DFT results

With LAK, we obtain for Sc2GaAlN4 in P3m1 (-2% biaxial strain in the (0001) plane) a theoretical smallest direct gap of 3.621 eV. Calculations on CaMg$_4$Nd in R3m, No. 160 with GGA-PBEsol yield a theoretical band gap of 0.00 eV. Calculations on O$_2$SbTl in P4mm, No. 99 (-2.25% biaxial strain in (001), no Poisson relaxation) with PBE+D3(BJ) yield a lowest optical phonon at the zone centre (negative if imaginary) of 82.97 cm⁻¹, a mean electronic relative permittivity of 7.559 and a long-wavelength refractive index (mean over directions) of 2.749. Calculations on SiGe7 in P3m1 (-4.5% uniaxial strain along [0001]) with GFN1-xTB (tight binding) (remark: without LO-TO splitting) yield a top optical phonon of 338 cm-1. Calculations on ORb$_2$S$_3$Y$_2$ in Pm, No. 6 with MACE-MPA-0 (machine-learned potential) yield a shear modulus (Hill average) of 23.80 GPa, a Young's modulus (Hill average) of 59.29 GPa, a Poisson's ratio (Hill average) of 0.245, a longitudinal speed of sound in a polycrystal of 4.351 km/s, a transverse speed of sound in a polycrystal of 2.527 km/s and an elastic Debye temperature of 283.0 K. With r²SCAN, we obtain for NiPTm in F-43m, No. 216 a net moment of 0.65 μB/atom. Calculations on Y3In2Al2GaN8 in Cm (-1.2% uniaxial strain along [100]) with PET-OMAD-S (machine-learned potential) yield a volume of 11.8 Å³/atom. Calculations on BrNaPSc in R3m, No. 160 with r²SCAN yield a theoretical smallest direct gap of 2.567 eV. With GGA-PBE, we obtain for IrCoSi4 in R-3m a density of states within about 0.2 eV of the Fermi level of 0.360 states/eV per atom. Calculations on NiAl2 in P-3m1 (+0.5% biaxial strain in the (0001) plane) with GGA-PBEsol yield a volume of 13.6 Å³/atom. With MACE-MPA-0 (machine-learned potential), we obtain for Cd$_3$MgO$_8$Zn$_4$ in P3m1, No. 156 (biaxially strained by +1% in the (0001) plane) a volume of 14.1 Å³/atom. Calculations on Fe5BiO8 in R-3m with PBE+U yield a lattice constant a of 6.206 Å and a lattice constant c of 15.41 Å. Calculations on Cs2SnSe3 in C2/m with MS2 (remark: doubtful) yield a hole mass (harmonic mean over directions) of 1.790 m_e. Calculations on Al$_3$InO$_6$ in Cm, No. 8 (biaxially strained by -1.6% in the (001) plane) with SevenNet-l3i5 (machine-learned potential) yield a volume of 10.2 Å³/atom. With PBE+D3(BJ), we obtain for AsHg$_6$P in P-6m2, No. 187 (external pressure of 1 GPa) a theoretical band gap of 0.00 eV. Calculations on N$_2$OSiTi in Cc, No. 9 (ε_[001] = -1%, uniaxial) with r²SCAN yield a theoretical band gap of 2.85 eV. Calculations on beta-copper(II) diphosphate (biaxially strained by -0.5% in the (100) plane) with GGA-PBEsol (remark: not the ground state) yield a net moment of 0.17 μB/atom. With GGA-PBEsol, we obtain for Fe$_3$P$_4$Pt$_3$Sc in Amm2, No. 38 (FM state) (remark: doubtful: it includes the strain energy of another functional's geometry) an energy of formation of -0.73 eV/atom. Calculations on Cl$_5$Re$_2$Se$_4$ in P1, No. 1 with LDA (remark: doubtful) yield a hole mass (harmonic mean over directions) of 3.429 m_e. Calculations on zinc telluride with r²SCAN (remark: without LO-TO splitting) yield a top optical phonon of 177 cm-1. Experimentally, it has a highest zone-centre phonon of 176.8 cm⁻¹ (inelastic neutron scattering at room temperature). With MACE-MPA-0 (machine-learned potential), we obtain for H$_2$KO$_3$PTe in Cm, No. 8 a volume of 18.4 Å³/atom. With revPBE, we obtain for an ultrathin sheet of bismuth(III) iodide a theoretical smallest direct gap of 2.753 eV. Calculations on Ge$_2$O$_8$SiSn in P-1, No. 2 (biaxially strained by +1% in the (001) plane) with SevenNet-0 (machine-learned potential) yield a volume of 10.1 Å³/atom. Calculations on Br$_2$F$_2$Sn in Cmmm, No. 65 (biaxially strained by -2.4% in the (010) plane) with GLLB-SC yield a mean electron mass of 0.45 m_e.